Calculated properties

Task: estimate the r²SCAN+rVV10 result for Tl₄AgPu₃S₈ [R3̄m, rhombohedral].
Answer: density of states at the Fermi level 0.56 per eV per atom

Q: What does r²SCAN give for Y8Ge3AsS4 [R-3m]?
A: The density of states at the Fermi level is 0.16 per eV per atom.

Q: What does r²SCAN+rVV10 give for C₆H₈CaN₂O₈S₂ [P1̄, triclinic]?
A: The average Bader volume of Ca is 12.0 Å³, the average Bader volume of C is 6.9 Å³, the average Bader volume of O is 17.5 Å³, the average Bader volume of N is 14.6 Å³, the average Bader volume of H is 1.9 Å³ and the average Bader volume of S is 23.1 Å³.

Task: estimate the r²SCAN shifted to the HSE06 gap result for K2C2O4·H2O [C2/c].
Answer: RI at 589 nm (36° from the c axis) 1.47, b-axis refractive index at 589 nm 1.55 and refractive index at 589 nm in a direction 16° from the a axis 1.61

Q: What does r²SCAN give for CaNiPuS3 [Cmcm]?
A: The density of states at the Fermi level is 0.57 per eV per atom.

Task: estimate the r²SCAN result for RbPaGeO₅ [C2/c, monoclinic].
Answer: energy above the convex hull 17 meV per atom, cohesive energy of the solid 5.92 eV/atom, calculated density 5.77 g cm⁻³ and E_form (SOC) -2.785 eV/atom

Task: estimate the r²SCAN result for Rh₂ZrIn [Fm3̄m, cubic].
Answer: magnetization 0.073 T and spin polarization at the Fermi level 13 %

Task: estimate the r²SCAN result for SrPd [Pnma, orthorhombic].
Answer: imaginary dielectric function ε2 (interband only) at 0.5 eV 50, imaginary dielectric function ε2 (interband only) at 0.75 eV 41, imaginary dielectric function ε2 (interband only) at 1 eV 33, imaginary dielectric function ε2 (interband only) at 1.25 eV 25, imaginary dielectric function ε2 (interband only) at 1.5 eV 16 and imaginary dielectric function ε2 (interband only) at 2 eV 10

Q: What does r²SCAN+rVV10 give for C₃H₃N₃S₃ [P1̄, triclinic]?
A: The average volume per atom is 13.2 Å3/atom.
In experiments on it, the volume is 13.68 Å³/atom (diffraction).

Task: estimate the r²SCAN result for Fe2Co3 [I4/mmm].
Answer: Fe 3d orbital occupancy per atom 6.7, normalized first moment of the occupied Fe 3d projected density of states about EF -3.35 eV, Co 3d orbital occupancy per atom 7.8 and normalized first moment of the occupied Co 3d projected density of states about EF -2.91 eV

Q: What does r²SCAN give for Ti₆CN₂ [P4₂/mnm, tetragonal]?
A: The abs. cross section per particle volume (small sphere in water, 400–700 nm) is 15 μm²/μm³ and the abs. cross section per particle volume (small sphere in water, 700–1350 nm) is 6.4 μm²/μm³.

Task: estimate the r²SCAN result for HfMn₆Co₆ [Immm, orthorhombic].
Answer: average volume per atom 13.2 Å3/atom